Calculated properties

Compound & Symmetry & System & Theory & Remark & Result & experiment \\
\hline
Ag3 P2 Rb3 & R-3m & temp. 300 K & r2SCAN+rVV10 & - & cubic anharmonicity of the forces at classical thermal amplitudes as a percentage of the harmonic term 25; % of heat-carrying phonon scattering from 4ph processes 20; wave-like tunneling share of κ_L in percent 11 & - \\
CaGeO3 wollastonite & P-1 & - & r²SCAN & - & mean atomic volume 14.5 Å^3/atom & volume 14.31 Å³/atom (diffraction) \\
Fe1 O4 Ta1 & P2/c & temp. 300 K & r2SCAN+U & - & a-axis κ_ph within one 100 nm crystallite 6.2 W/mK; single-grain lattice thermal conductivity κ_l (b axis, 100 nm grain) 4.1 W/mK; κ_L along c in a single 100 nm grain 7.4 W/mK & - \\
Ag2 Cd1 S4 Sn1 & Pc & - & r2SCAN with spin–orbit coupling & The undoped crystal's own electrons and holes change the coefficient by 10 μV/K or more up to 10¹⁸ per cm³ at 900 K, and the second set's often at heavier doping and lower temperature too. Those values hang on the gap, and on giving electrons and holes the same relaxation time. r2SCAN usually makes a gap too narrow. HSE06 gives these bands a gap of 1.59 eV & S_undoped(600 K) -627 μV K⁻¹; S_undoped(900 K) -423 μV K⁻¹ & - \\
Cd4ZnTe5 & R3m & - & r2SCAN with spin–orbit coupling & The undoped crystal's own electrons and holes change the coefficient by 10 μV/K or more up to 10¹⁸ per cm³ at 900 K, and the second set's often at heavier doping and lower temperature too. Those values hang on the gap, and on giving electrons and holes the same relaxation time. r2SCAN usually makes a gap too narrow. HSE06 gives these bands a gap of 1.28 eV & intrinsic electrical conductivity in the a direction divided by the relaxation time at 600 K 0.00038 ×10¹⁸ per Ω m s; intrinsic electrical conductivity in the a direction divided by the relaxation time at 900 K 0.014 ×10¹⁸ per Ω m s & - \\
Mo1 S4 W1 & P-6m2 & - & r2SCAN+rVV10 & - & maximum phonon wavenumber 473 1/cm; maximum longitudinal phonon frequency at the Gamma point 473 1/cm; phonon band centre 291 1/cm; Debye temperature Θ_D based on the mean phonon frequency ⟨ω⟩ 557 K; widest gap in the phonon density of states 45 1/cm; ZPVE 54.0 meV atom⁻¹ & - \\
Ca2 Lu1 O6 Ru1 & P21/c & - & r²SCAN & - & mean force-constant self-term for Ca 114 N/m; mean force-constant self-term for Lu 261 N/m; mean force-constant self-term for Ru 562 N/m; mean force-constant self-term for O 184 N/m & - \\
Cd1 Cu2 Se2 Si1 Te2 & Fmm2 & - & r2SCAN+rVV10 & - & u_rms(Cu) along a at 298 K 0.135 Å; rms displacement of Cu along the b axis at 298 K 0.138 Å; root-mean-square displacement of copper along the c axis at 298 K 0.143 Å; u_rms(Cd) along a at 298 K 0.140 Å; rms displacement of Cd along the b axis at 298 K 0.128 Å; root-mean-square displacement of cadmium along the c axis at 298 K 0.146 Å & - \\
perovskite RbPdF3 & - & - & r²SCAN & - & first-neighbor distance r(Pd–F) 2.15 Å; first-neighbor distance r(Rb–F) 3.04 Å & - \\
NaCl-type HfC & - & - & HSE06 with spin–orbit coupling & - & n_i(300 K) 1.2e+21 cm^-3; n_i(600 K) 1.2e+21 cm^-3; n_i(900 K) 1.2e+21 cm^-3 & - \\
Fe1 Ga1 Ni1 O4 & Imma & - & r2SCAN+U & - & per-axis rms displacement of Ni atoms from equilibrium at 298 K 0.062 Å; per-axis rms displacement of Fe atoms from equilibrium at 298 K 0.061 Å; per-axis rms displacement of Ga atoms from equilibrium at 298 K 0.061 Å; per-axis rms displacement of O atoms from equilibrium at 298 K 0.069 Å & - \\
Ag2 S3 Si1 & Cc & - & r²SCAN & - & largest thin-film piezoelectric coefficient e_31,f 0.56 C/m²; energy-harvesting figure of merit FOM_max 3.7 GPa & - \\
Nb1 O4 V1 & P2/c & temp. 300 K & r2SCAN+U & - & phonon thermal conductivity along the a axis 11 W/mK; b-direction phonon thermal conductivity k_ph 7.9 W/mK; κ_lat (c axis) 14 W/mK & - \\
Bi1 N2 U2 & I4/mmm & - & r²SCAN & - & first-neighbor distance r(U–N) 2.26 Å; first-neighbor distance r(Bi–U) 3.45 Å & - \\
La1 O7 Rb1 Ta2 & P4/mmm & - & HSE06 & - & ε_∞ 3.64; real part of the refractive index 1.91; Δn 0.106; reflectance R (hν < E_g) 0.097; optical polarizability 18.8 Å³ per formula unit & - \\
As2 Sc3 & Pnma & - & r²SCAN & - & resistivity temperature coefficient α at 300 K 0.37 % per K; resistivity ρ at T = 77 K 12 μΩ·cm; lowest 8 nm nanowire resistivity among the three axes at 300 K 57 μΩ·cm; current-weighted electron mean free path at 300 K 4.1 nm; Drude relaxation time at 300 K 17 fs; κ_el at 300 K from the Wiedemann–Franz relation 8.3 W/mK & - \\
Mg1 Mn2 S4 & P2/m & - & r²SCAN & without LO-TO splitting & highest phonon wavenumber at q = 0 (without LO–TO splitting) 380 1/cm & - \\
O4 Pb1 Zr1 & I41md & - & r²SCAN & - & maximum phonon wavenumber 730 1/cm; phonon band centre 319 1/cm; Debye temperature Θ_D based on the mean phonon frequency ⟨ω⟩ 612 K; widest gap in the phonon density of states 28 1/cm; ZPVE 59.4 meV atom⁻¹; c_v at 298 K 0.331 kJ/(kg K) & - \\
Pb(OH)Cl & C2/m & - & r2SCAN+rVV10 and r2SCAN & - & Froehlich coupling parameter of the electron polaron 2.69; polaron binding energy for electrons 85 meV; polaron-renormalized electron effective mass 0.77 m_0; Fröhlich polaron coupling constant for holes 5.08; polaronic binding energy of a hole 169 meV; effective LO phonon energy ħω_LO 30 meV & - \\
B2 O4 Pd1 & I-42d & hole transport & HSE06 with spin–orbit coupling & - & thermopower S with 1e+18 carriers/cm³ at 300 K 683 μV K⁻¹; thermopower S with 1e+19 carriers/cm³ at 300 K 485 μV K⁻¹; thermopower S with 1e+20 carriers/cm³ at 300 K 288 μV K⁻¹; thermopower S with 1e+21 carriers/cm³ at 300 K 102 μV K⁻¹ & - \\
Nb5 P4 Pd4 & I4/m & - & r²SCAN & - & root-mean-square displacement of niobium along the c axis at 298 K 0.072 Å; rms displacement of Nb perpendicular to c at 298 K 0.066 Å; root-mean-square displacement of palladium along the c axis at 298 K 0.069 Å; rms displacement of Pd perpendicular to c at 298 K 0.074 Å; root-mean-square displacement of phosphorus along the c axis at 298 K 0.063 Å; rms displacement of P perpendicular to c at 298 K 0.070 Å & - \\
Sr2Ca2BiSbO & I4mm & - & r2SCAN+rVV10 and r2SCAN & - & vibrational frequency with the highest IR intensity 288 1/cm; intensity of the strongest IR band 1745 km/mol; total IR intensity 3321 km/mol; highest polar LO phonon frequency 338 1/cm & - \\
Mo1 Ni1 O4 & Cmcm & temp. 600 K & r2SCAN+U & - & a-axis κ_ph within one 100 nm crystallite 4.0 W/mK; single-grain lattice thermal conductivity κ_l (b axis, 100 nm grain) 3.3 W/mK; κ_L along c in a single 100 nm grain 3.5 W/mK & - \\
As1 Cu1 Hf1 Si1 & P4/nmm & - & r²SCAN & - & Drude plasma frequency in the a direction 4.1 eV; plasma energy along the c axis 2.0 eV & - \\